compound & symmetry & system & theory & remark & result & experimental value \\
\hline
ilmenite-type LiNbO3 & - & - & DFT-HSE06 & - & unit-cell parameter a 5.198 Å; lattice parameter c 14.29 Å & a = 5.212, c = 14.356 Å (powder, Powder X-ray Rietveld refinement) \\
AlAsIn4Sb4 & P1, #1 & Cd atom occupying an In lattice site (site 2 of 4), 1-in-12 replacement & DFT-r2SCAN & - & unit-cell parameter a 4.498 Å; lattice parameter b 6.372 Å; lattice parameter c 11.93 Å; average distance from the dopant site to its 4 nearest neighbors 2.793 Å; atomic volume change ΔΩ/Ω0 -0.362 % & - \\
LiNbO3-type LiO3Ta & - & - & DFT-PBEsol & - & unit-cell parameter a 5.144 Å; lattice parameter c 13.78 Å; calculated density 7.442 g/cm^3; average nearest-neighbor distance ⟨dNN⟩ 1.945 Å; average bond length from Li to its 6 closest atoms 2.161 Å & a = 5.143, c = 13.756 Å (single crystal), density 7.5 g/cm³ (single crystal) \\
BiS4Sr3 & I4/mmm, #139 & - & DFT-r2SCAN & - & unit-cell parameter a 6.066 Å; lattice parameter c 11.87 Å; calculated density 4.563 g/cm^3; average nearest-neighbor distance ⟨dNN⟩ 2.956 Å; shortest interatomic distance 2.921 Å & - \\
FeKO2 & I-42d, #122 & - & DFT-HSE06 & - & unit-cell parameter a 5.622 Å; lattice parameter c 8.063 Å & - \\
Ca2GaPd3 & R-3m, #166 & Ta atom occupying a Ca lattice site, doped with 6.25% tantalum & DFT-r2SCAN & - & unit-cell parameter a 5.603 Å; lattice parameter c 12.29 Å; average distance from the dopant site to its 16 nearest neighbors 3.147 Å; atomic volume change ΔΩ/Ω0 -0.956 % & - \\
Ca2Mg3In2 & P-1 & - & DFT-r2SCAN & - & unit-cell parameter a 4.763 Å; lattice parameter b 6.140 Å; lattice parameter c 7.639 Å; calculated density 3.347 g/cm^3; average nearest-neighbor distance ⟨dNN⟩ 3.082 Å; average bond length from In to its 10 closest atoms 3.197 Å & - \\
Al2Ca2O5 & Ima2, #46 & - & DFT-HSE06 & - & unit-cell parameter a 14.36 Å; lattice parameter b 5.409 Å; lattice parameter c 5.230 Å & a = 14.469 Å (powder, Rietveld refinement, on the paper's own axes) \\
Zn2Si2PAs3 & C2 & Sn substituting for Si, 1 in 12 & DFT-r2SCAN & - & unit-cell parameter a 12.20 Å; lattice parameter b 5.576 Å; lattice parameter c 5.561 Å; average distance from the dopant site to its 4 nearest neighbors 2.558 Å; atomic volume change ΔΩ/Ω0 1.524 % & - \\
NOY2 & R-3m, #166 & - & DFT-r2SCAN & - & unit-cell parameter a 3.421 Å; lattice parameter c 16.81 Å; calculated density 6.077 g/cm^3; average nearest-neighbor distance ⟨dNN⟩ 2.407 Å; shortest interatomic distance 2.392 Å & - \\
CsAuSe2S & C2/c & - & DFT-HSE06 & - & unit-cell parameter a 6.562 Å; lattice parameter b 14.08 Å; lattice parameter c 7.877 Å & - \\
CaLaFe2O6 & Pmn21 & Y substituting for La, 1 in 4 & DFT-r2SCAN & - & unit-cell parameter a 7.648 Å; lattice parameter b 5.462 Å; lattice parameter c 5.397 Å; average distance from the dopant site to its 12 nearest neighbors 2.662 Å; atomic volume change ΔΩ/Ω0 -0.762 % & - \\
CoGeLaN & P4/nmm, #129 & - & DFT-r2SCAN & - & unit-cell parameter a 3.857 Å; lattice parameter c 8.530 Å; calculated density 7.446 g/cm^3; average nearest-neighbor distance ⟨dNN⟩ 2.147 Å; shortest interatomic distance 1.934 Å & - \\
Al4Co3Fe & P4/mmm, #123 & Ir atom occupying a Co lattice site (site 2 of 2), 1-in-12 replacement & DFT-PBEsol & - & unit-cell parameter a 2.838 Å; lattice parameter c 11.38 Å; average distance from the dopant site to its 8 nearest neighbors 2.516 Å; atomic volume change ΔΩ/Ω0 1.383 % & - \\
Bi2GeSb2Te7 & P-3m1, #164 & - & r²SCAN+rVV10 & - & unit-cell parameter a 4.313 Å; lattice parameter c 24.25 Å & - \\
α-PbO2-type GeO2 & - & - & DFT-r2SCAN & - & unit-cell parameter a 4.318 Å; lattice parameter b 5.332 Å; lattice parameter c 4.780 Å; calculated density 6.315 g/cm^3; average nearest-neighbor distance ⟨dNN⟩ 1.869 Å; average bond length from Ge to its 6 closest atoms 1.896 Å & GeO2 (phase not stated): density 4.228 g/cm³ (given as specific gravity) \\
MgAu3Cu & C2/c & Sn substituting for Mg, 1 in 6 & DFT-r2SCAN & - & unit-cell parameter a 4.794 Å; lattice parameter b 14.75 Å; lattice parameter c 4.794 Å; average distance from the dopant site to its 12 nearest neighbors 2.918 Å; atomic volume change ΔΩ/Ω0 1.392 % & - \\
Cl6Cs2FeLi & Fm-3m, #225 & - & DFT-HSE06 & not the ground state & unit-cell parameter a 10.21 Å; calculated density 3.377 g/cm^3; average nearest-neighbor distance ⟨dNN⟩ 2.679 Å; shortest interatomic distance 2.409 Å & - \\
GePtZr & Pnma, #62 & - & DFT-r2SCAN & - & unit-cell parameter a 6.696 Å; lattice parameter b 3.987 Å; lattice parameter c 7.699 Å; calculated density 11.60 g/cm^3; average nearest-neighbor distance ⟨dNN⟩ 2.617 Å; shortest interatomic distance 2.534 Å & a = 6.658, b = 3.975, c = 7.665 Å (295 K, diffraction, on the paper's own axes) \\
GaTa2 & I4/mmm, #139 & - & DFT-r2SCAN & - & unit-cell parameter a 3.415 Å; lattice parameter c 8.754 Å; calculated density 14.04 g/cm^3; average nearest-neighbor distance ⟨dNN⟩ 2.814 Å; average bond length from Ta to its 10 closest atoms 2.842 Å & - \\
Ba2In3SnZn4 & C222, #21 & Cu atom occupying a Zn lattice site (site 2 of 3), 1-in-12 replacement & DFT-r2SCAN & - & unit-cell parameter a 6.623 Å; lattice parameter b 6.652 Å; lattice parameter c 11.54 Å; average distance from the dopant site to its 4 nearest neighbors 2.680 Å; atomic volume change ΔΩ/Ω0 -0.451 % & - \\
RuO2 & Pa-3 & Si substituting for O, 12.5% Si & DFT-r2SCAN & - & unit-cell parameter a 4.990 Å; average distance from the dopant site to its 3 nearest neighbors 2.036 Å; atomic volume change ΔΩ/Ω0 9.454 % & - \\
ZrAu2 & I4/mmm & - & DFT-r2SCAN & - & unit-cell parameter a 3.576 Å; lattice parameter c 8.794 Å; calculated density 14.33 g/cm^3; average nearest-neighbor distance ⟨dNN⟩ 2.911 Å; shortest interatomic distance 2.908 Å & a = 3.544, c = 8.732 Å (MoSi2 type) \\
CdCu2O4 & I4_1/a, #88 & N atom occupying an O lattice site, 1-in-16 replacement & DFT-r2SCAN & - & unit-cell parameter a 5.658 Å; lattice parameter c 9.358 Å; average distance from the dopant site to its 2 nearest neighbors 1.822 Å; atomic volume change ΔΩ/Ω0 0.396 % & - \\